Q: What does HSEsol give for Rb2NaBiCl6 (Fm-3m)?
A: The cell volume per atom is 30.8 A^3/atom.

Q: What does r²SCAN give for NiCo6 (R-3, #148)?
A: The cell volume per atom is 10.7 A^3/atom.

Q: What does r2SCANh give for Cu3Li5S4 (Pm, #6)?
A: The cell volume per atom is 13.8 A^3/atom.

Q: What does r²SCAN give for NbLaO4 (I41/amd, #141)?
A: The cell volume per atom is 16.5 A^3/atom.
In experiments on NbLaO4 (C2/c), the volume is 13.95 Å³/atom (diffraction).

Q: What does r²SCAN give for KZrTiF7 (Cmcm)?
A: The cell volume per atom is 14.6 A^3/atom.

Q: What does r²SCAN give for Co2Cs2O5 (P-3c1, #165)?
A: The cell volume per atom is 23.6 A^3/atom.

Q: What does r2SCAN+rVV10 give for SnO2 (I4/m, #87)?
A: The cell volume per atom is 14.9 A^3/atom.
Experimentally, SnO2 (P42/mnm) has a volume of 11.91 Å³/atom (diffraction).

Q: What does GGA-PBEsol give for Co2TlTe2 (I4/mmm, #139)?
A: The cell volume per atom is 21.7 A^3/atom.

Task: estimate the r2SCAN+rVV10 result for NaLiCo2O4 (P63/mmc).
Answer: cell volume per atom 8.5 A^3/atom

Task: estimate the GGA-PBE result for Be4ZrC3 (R-3m, #166).
Answer: cell volume per atom 8.4 A^3/atom

Q: What does r²SCAN give for Be3Re2B (P63/mmc, #194)?
A: The cell volume per atom is 9.3 A^3/atom.

Q: What does r2SCAN+U give for MnO (P63/mmc, #194)?
A: The cell volume per atom is 12.7 A^3/atom.
As measured, MnO (Fm-3m) has a volume of 11.02 Å³/atom (diffraction).

Q: What does r²SCAN give for Hf3Ni2Be7 (R-3m)?
A: The cell volume per atom is 11.8 A^3/atom.

Task: estimate the GGA-PBE result for Ba2Mg(BO3)2 (R-3m).
Answer: cell volume per atom 12.8 A^3/atom
As measured, Ba2Mg(BO3)2 (R-3m) has a volume of 12.38 Å³/atom (diffraction).

Q: What does r2SCAN+rVV10 give for BiIr2SbS2 (P21)?
A: The cell volume per atom is 19.0 A^3/atom.

Q: What does GGA-PBE give for CoB2 (Fm-3m, #225)?
A: The cell volume per atom is 8.4 A^3/atom.

Q: What does r²SCAN give for NaKSeF6 (R3, #146)?
A: The cell volume per atom is 16.3 A^3/atom.

Q: What does GGA-PBE give for K2MnTe2 (Ibam)?
A: The cell volume per atom is 36.7 A^3/atom.
In the lab, it shows a volume of 36.25 Å³/atom (diffraction).

Q: What does r²SCAN give for TlKTe (P63/mmc, #194)?
A: The cell volume per atom is 35.1 A^3/atom.

Q: What does GGA-PBE give for SnCoTi (F-43m, #216)?
A: The cell volume per atom is 17.6 A^3/atom.
When it is measured, the volume is 18.08 Å³/atom (diffraction).

Q: What does r2SCAN+U give for FeMnF5 (P321, #150)?
A: The cell volume per atom is 17.5 A^3/atom.

Q: What does r2SCAN+rVV10 give for Sb2Se2S (P21/m, #11)?
A: The cell volume per atom is 27.0 A^3/atom.

Q: What does r2SCAN+U give for PdNiKF5 (Amm2, #38)?
A: The cell volume per atom is 13.8 A^3/atom.

Task: estimate the r²SCAN result for NaAcHg2 (Fm-3m) (no spin).
Answer: cell volume per atom 28.8 A^3/atom